First-principles data

HfAu2 (space group I4/mmm) (under 2 GPa pressure) was studied in DFT (PBEsol) (remark: without LO-TO splitting), where its highest-frequency Γ mode without LO–TO splitting equals 152 cm⁻¹.

Within r2SCAN meta-GGA, Mg4HfSiO8 (space group F-43m) is found to have an electron effective mass of 0.40 mₑ.

cubic strontium hafnate (space group Pm-3m) was studied in LAK, where its V/N equals 14 Å³/atom.

Within DFT-LDA, In2Ga6TeSe7 (space group P3m1) (shear strain of +5.4% between the [1-100] and [0001] directions) is found to have an electron effective mass of 0.07 mₑ.

Within DFT (PBEsol), Pb8Sb4OH2 (space group I4/mmm) is found to have a V/N of 26 Å³/atom.

Within DFT (PBEsol), KNiS6I (space group P312) is found to have a lattice parameter a of 5.981 Å, a length of lattice vector c of 7.453 Å, a density of 3.000 g/cc and a mean nearest-neighbour (NN) spacing of 2.350 Å.

Within DFT-LDA, Ge3Si3N8 (space group C2) (under biaxial strain of +2% in the (010) plane, other dimensions fixed) is found to have a calculated E_g^dir of 2.464 eV.

W2S3Se (space group Cm) ((100)-plane biaxial strain: -1%) was studied in PET-OMAD-S+D3(BJ) (machine-learned potential), where its total energy per atom referenced to zero strain equals 3.463 meV atom⁻¹ and its mean in-plane normal stress in the tension-positive convention equals -3.237 GPa.

Cu6AlGa (space group Pmm2) was studied in DFT (PBEsol), where its N(E) within ~0.2 eV of E_F equals 0.322 states/eV per atom.

Within DFT (PBE), AlGa5As6 (space group Cm) is found to have a V/N of 24 Å³/atom.

Within PET-OMat-S (machine-learned potential), MnCoB2 (space group P21/m) (remark: without LO-TO splitting) is found to have a highest-frequency Γ mode without LO–TO splitting of 724 cm⁻¹.

Tl2Ga2SSe3 (space group P3m1) was studied in PBE+D3(BJ), where its density equals 6.342 g/cc, its mean nearest-neighbour (NN) spacing equals 2.575 Å, its lattice parameter a equals 3.901 Å, its length of lattice vector c equals 16.23 Å and its mean bond length between the Tl site and its 4 nearest neighbours equals 2.726 Å.

Within LDA (VWN), CdCl2-type nickel(II) chloride ((0001)-plane biaxial strain: +2%) is found to have a net magnetization of 0.7 Bohr magnetons per atom.

Within DFT (PBEsol), Li6CoMnN4 (space group I222) ((001)-plane biaxial strain: -0.75%) (remark: doubtful) is found to have a longest Li–X distance (X = first-shell neighbor) of 2.451 Å and a strain perpendicular to the (001) plane of 0.132 %.

Bi2SbNi3O9 (space group C2/m) was studied in r2SCAN meta-GGA, where its net magnetization equals 0.3 Bohr magnetons per atom.

Within DFT (PBE), Hf3SnO8 (space group Pmm2) is found to have an electron effective mass of 0.45 mₑ.

Within SevenNet-0 (machine-learned potential), titanium orthosilicate (space group F-43m) is found to have a Voigt–Reuss–Hill shear modulus of 24.45 GPa, an isotropic Young's modulus in the Voigt–Reuss–Hill (VRH) scheme of 68.61 GPa, an elastic stiffness coefficient c11 of 139.1 GPa, an elastic stiffness coefficient c12 of 106.9 GPa, an elastic stiffness coefficient c44 of 32.38 GPa and a Voigt-Reuss-Hill Poisson ratio ν_VRH of 0.403.

Within PET-OMat-S (machine-learned potential), Ti2NbN3 (space group P-3m1) ((0001)-plane biaxial strain: -0.5%) is found to have a V/N of 10 Å³/atom.

Within PBE+U, SrMn3Cr4O12 (space group Im-3) is found to have a formation enthalpy of -2.3 eV atom⁻¹.

corundum-type In2O3 (space group R-3c) (-1.5% biaxial strain in the (0001) plane) was studied in DFT (PBEsol), where its V/N equals 13 Å³/atom. In the lab, unstrained In2O3 (R-3c) shows a volume of 12.61 Å³/atom (diffraction).

Within DFT (PBE), TiNbCu2 (space group Pmm2) (fixed TiVCu2 cell) is found to have a calculated energy gap of 0.0 eV.

Within DFT (PBE), Co2FeAl (space group Cmmm) (Cmmm order with 50% unlike pairs) is found to have a N(E) within ~0.4 eV of E_F of 0.483 states/eV per atom, a DOS spin polarization near E_F of -0.33 % and a maximum local spin moment of 2.736 μ_B. In the lab, CoFe0.5Al0.5 (Pm-3m) shows an ordered moment of 2.68 μB (film, 10 nm, for Fe, 300 K, XMCD sum rules).

Within RPBE, magnesium germanium nitride (space group P3m1) ((0001)-plane biaxial strain: +1%) is found to have a total energy per atom referenced to zero strain of 1.928 meV atom⁻¹ and a mean in-plane normal stress in the tension-positive convention of 2.448 GPa.

Ti2Ta (space group P3m1) was studied in PET-MAD-S 1.6 (machine-learned potential), where its elastic stiffness coefficient c44 equals 24.33 GPa.